As measured, RbMnF3 (Pm-3m) has a refractive index of 1.459. When perovskite RbMnF3 (Pm-3m) is calculated with PBE+D3 (remark: of the electrons alone, at long wavelengths), the refractive index is 1.63 and the birefringence is 0.000.
In experiments on BPO4 (I-4), the refractive index is 1.597 (high-cristobalite type, at 589 nm, mean index) and the size of the birefringence is 0.0056 (at 589 nm). We ran r²SCAN on cristobalite-type BPO₄ (I4̄, no. 82) (remark: of the electrons alone, at long wavelengths) and found that its refractive index is 1.59 and its birefringence is 0.00632.
Experimentally, ZnS (F-43m) has a refractive index of 2.37 (sphalerite, at 589 nm, mineral). Experimentally, ZnS (wurtzite, P63mc) has a size of the birefringence of 0.004 (single crystal, at 1400 nm). We ran PBE+D3 on zinc-blende ZnS (remark: of the electrons alone, at long wavelengths) and found that its refractive index is 2.43 and its birefringence is 0.000.
We ran PBE+D3 on natisite-type TiLi₂GeO₅ (remark: of the electrons alone, at long wavelengths) and found that its refractive index is 1.94 and its birefringence is 0.0920.
We ran DFT-LDA on Nb₃LiO₈ (P2₁/c, no. 14) (remark: of the electrons alone, at long wavelengths) and found that its refractive index is 2.40 and its birefringence is 0.0981.
We ran revPBE+D3 on Li3BO3 (P21/c) (remark: of the electrons alone, at long wavelengths) and found that its refractive index is 1.63 and its birefringence is 0.0752.
When olivine-type MgLiPO₄ is calculated with BLYP (remark: of the electrons alone, at long wavelengths), the refractive index is 1.62 and the birefringence is 0.0193.
When green phase CuEr₂BaO₅ is calculated with GGA-PBE (remark: of the electrons alone, at long wavelengths), the refractive index is 2.53 and the birefringence is 0.534.
Measurements on AlSb (F-43m) find a refractive index of 3.3 (cubic, at 1058 nm). When cubic AlSb is calculated with DFT-LDA (remark: of the electrons alone, at long wavelengths), the refractive index is 3.42 and the birefringence is 0.000.
We ran r²SCAN on trirutile Ta₂ZnO₆ (at the r2SCAN+rVV10 geometry) (remark: of the electrons alone, at long wavelengths) and found that its refractive index is 2.26 and its birefringence is 0.0793.
When spinel Cr₂CdO₄ (Fd3̄m, no. 227) is calculated with PBE+D3 (remark: of the electrons alone, at long wavelengths), the refractive index is 2.48 and the birefringence is 0.000.
In experiments on BaSO4 (Pnma), the refractive index is 1.648 (baryte, at 589.3 nm) and the size of the birefringence is 0.012 (barytes, at 589 nm, gamma minus alpha). When baryte (BaSO₄) is calculated with HSE06+D3 (remark: of the electrons alone, at long wavelengths), the refractive index is 1.64 and the birefringence is 0.0135.
Experimentally, LiF (Fm-3m) has a refractive index of 1.3915 (at 589 nm). When rock-salt LiF (structure from r2SCAN relaxation) is calculated with GGA-PBEsol (remark: on the structure from r²SCAN, of the electrons alone, at long wavelengths), the refractive index is 1.45 and the birefringence is 0.000.
We ran HSE on WEuO₄ (I4₁/a, no. 88) (structure from r2SCAN relaxation) (remark: on the structure from r²SCAN, of the electrons alone, at long wavelengths) and found that its refractive index is 2.05 and its birefringence is 0.0396.
When 1:2 ordered perovskite Nb₂MgBa₃O₉ is calculated with HSE (remark: of the electrons alone, at long wavelengths), the refractive index is 2.06 and the birefringence is 0.0286.
When BaSe (Fm-3m) is measured, the refractive index is 2.268 (cubic, at 589 nm, 298 K). When B1 BaSe is calculated with PBE0 (remark: of the electrons alone, at long wavelengths), the refractive index is 2.15 and the birefringence is 0.000.